Computed values

Within LDA, antimony (Sb) [Cmce, no. 64] (pressure: 2 GPa) is found to have a V/N of 27.9 Å³/atom. When Sb (R-3m) at ambient pressure is measured, the volume is 30.21 Å³/atom (299 K, diffraction).
Within PBEsol, In₄PAs₂Sb [P3m1, no. 156] is found to have a calculated density of 5.455 g/cm³, a mean NN distance of 2.629 Å, a lattice parameter along the a axis of 4.332 Å, a c lattice constant of 14.27 Å and a mean bond length between the In site and its 4 nearest neighbours of 2.663 Å.
Within rev-vdW-DF2, SnSb2Te4 [R-3m] (+0.8% biaxial strain in the (0001) plane) is found to have a V/N of 32.8 Å³/atom. Measurements on unstrained SnSb2Te4 (R-3m) find a volume of 31.94 Å³/atom (diffraction).
AlVN2H [P-6m2] (-1% biaxial strain in the (0001) plane) was studied in PBEsol, where its magnetic moment per atom equals 0.13 μB per atom.
InTlAlAs3 [Cm] was studied in PET-OMat-S (machine-learned potential) (remark: without LO-TO splitting), where its maximum zone-center phonon frequency (no LO-TO splitting) equals 321 1/cm.
Within r2SCAN, PtNiTe₂ [R3m, no. 160] ((0001) plane strained biaxially by +1.6%) is found to have a theoretical band gap of 0.00 eV.
CaAgZn [C2/m] (-0.75% biaxial strain in the (001) plane) was studied in WC, where its V/N equals 21.0 Å³/atom.
Within LDA, Sn3SiO8 [Cmmm] is found to have a hole effective mass mh* harmonically averaged over directions of 1.525 m_0.
Within PET-MAD-S 1.6 (machine-learned potential), Ag₆InBi [Pmm2, no. 25] is found to have a K0 of 74 GPa.
A sheet of WSSe (+2% uniaxial strain in its plane, at right angles to a shortest lattice vector) was studied in RPBE, where its EA equals 3.60 eV.
Within PBE, Li₂SrGa₂ [I4/mmm, no. 139] ((001) plane strained biaxially by +3%) is found to have a V/N of 23.4 Å³/atom.
Within r2SCAN, Hf3Si3N8 [P-6] is found to have an electron band mass of 0.44 m_0.
Within CHGNet 0.3.0 (machine-learned potential), TaIrO₄ [Cmmm, no. 65] (remark: without LO-TO splitting) is found to have a maximum zone-center phonon frequency (no LO-TO splitting) of 613 1/cm.
WMoP₂I₂ [Pmc2₁, no. 26] (-4.5% biaxial (010) strain at constant perpendicular cell length) was studied in optB88-vdW, where its mean density of states in a window of roughly ±0.4 eV centred on EF equals 0.559 states/eV per atom.
Within HSE06@PBE, a 2D form of InGaSe₂ (uniaxial Δa/a0 = +1%, with a the shortest lattice vector) is found to have a theoretical lowest direct bandgap of 2.456 eV.
Within PET-OMat-S+D3(BJ) (machine-learned potential), Cd₂OS [P3m1, no. 156] ((0001) plane strained biaxially by +2.4%) is found to have an E(ε) − E(0) of 6.579 meV atom⁻¹ and an avg. in-plane stress (+ = tension) of 2.089 GPa.
RhCu₂Al₆ [C2/m, no. 12] (+2% [100] uniaxial strain) was studied in PBE, where its E(ε) − E(0) equals 2.754 meV atom⁻¹ and its uniaxial normal stress (compression negative) equals 2.773 GPa.
Within HSE06@PBE, MgCdS₂ [R3m, no. 160] ((101̄0) plane strained biaxially by -1.5%) is found to have a theoretical lowest direct bandgap of 2.881 eV.
rock-salt zirconium nitride [Fm3̄m, no. 225] was studied in PBEsol, where its V/N equals 11.8 Å³/atom. In the lab, it shows a volume of 11.99 Å³/atom (diffraction).
Within PBE, double perovskite LiBa2ReO6 [Fm-3m] is found to have a theoretical lowest direct bandgap of 2.033 eV.
Within PBEsol, gold(I) chloride (AuCl) [I4₁/amd, no. 141] is found to have a lowest zone-center optical phonon frequency (negative if imaginary) of 32.19 1/cm.
Within PET-OMAD-S (machine-learned potential), Al₂CS [P3m1, no. 156] is found to have a K0 of 98 GPa.
Within LDA, CdMgV₂O₇ [C2, no. 5] is found to have a V/N of 12.4 Å³/atom.
LiMg₇ [P6̄m2, no. 187] (+1% biaxial (0001) strain at constant perpendicular cell length) was studied in PBEsol, where its lowest zone-center optical phonon frequency (negative if imaginary) equals 98.22 1/cm.